DFT results

monoclinic MnPS<sub>3</sub> (space group C2/m, No. 12), 2D sheet, 2L
functional: rev-vdW-DF2
remark: not the ground state
energy of cleavage: 0.3 J m⁻²

rhombohedral Co<sub>3</sub>PdGeSi<sub>3</sub> (space group R3, No. 146), Al atom occupying a Co lattice site, 8.33% Al-doped
functional: GGA-PBEsol
unit-cell parameter a: 6.436 Å
unit-cell parameter c: 8.058 Å
average distance from the dopant site to its 13 nearest neighbors: 2.649 Å
ΔV/V (per-atom volumes): 2.287 %

tetragonal RuAl (space group P4/mmm, No. 123), Au atom occupying a Ru lattice site, doped at 1 in 16, biaxially strained by +3% in the (001) plane
functional: GGA-PBEsol
unit-cell parameter a: 3.065 Å
unit-cell parameter c: 2.917 Å
average distance from the dopant site to its 14 nearest neighbors: 2.823 Å
ΔV/V (per-atom volumes): 0.671 %

wurtzite ZnTe (space group P63mc)
functional: PBE0@PBE
calculated band gap: 3.0 eV
experimental value: ZnTe (P63mc): band gap 2.3 eV (nanostructure, micro-photoluminescence of single nanowires at room temperature)

orthorhombic V<sub>3</sub>Si<sub>4</sub>As<sub>2</sub> (space group C222, No. 21), (0 0 1) face, 6.4 Å thick layer
functional: GGA-PBEsol
vacuum work function: 4.4 eV

tetragonal Ti<sub>2</sub>RuCu (space group P4/mmm, No. 123), (1 1 0) face, 6.5 Å thick layer
functional: r²SCAN
near-Fermi-level density of states (DOS, window half-width ≈ 0.2 eV): 0.909 states/eV per atom

monoclinic Pt<sub>3</sub>Ni<sub>5</sub>Si<sub>8</sub> (space group Cm, No. 8), neutral missing Ni atom (site 4 of 4), supercell size: 32 atoms, reference: pure elements
functional: SevenNet-l3i5 (machine-learned potential)
E<sub>form</sub>: 1.4 eV

rhombohedral ordered PbSe<sub>0.5</sub>Te<sub>0.5</sub> (space group R-3m, No. 166), (11-20) face, 4.4 Å thick layer
functional: revTPSS
conduction band minimum below the vacuum level: 3.4 eV

tetragonal AgNiIn (space group I4mm, No. 107)
functional: RPBE
near-Fermi-level density of states (DOS, window half-width ≈ 0.2 eV): 0.537 states/eV per atom
mean Fermi speed: 6.241 10⁵ m/s

InI (space group Cmcm), sheet, 1 layer
functional: rev-vdW-DF2
calculated E<sub>g</sub> (direct): 2.289 eV

monoclinic YNbO<sub>4</sub> (space group P2/c, No. 13), (0 0 1) face, 10.5 Å thick layer
functional: GGA-PBE
E<sub>surf</sub>: 0.8 J m⁻²

rhombohedral GeBiInTe<sub>4</sub> (space group R3m, No. 160), 2D sheet, layer number N = 1
functional: rVV10
energy of cleavage: 0.4 J m⁻²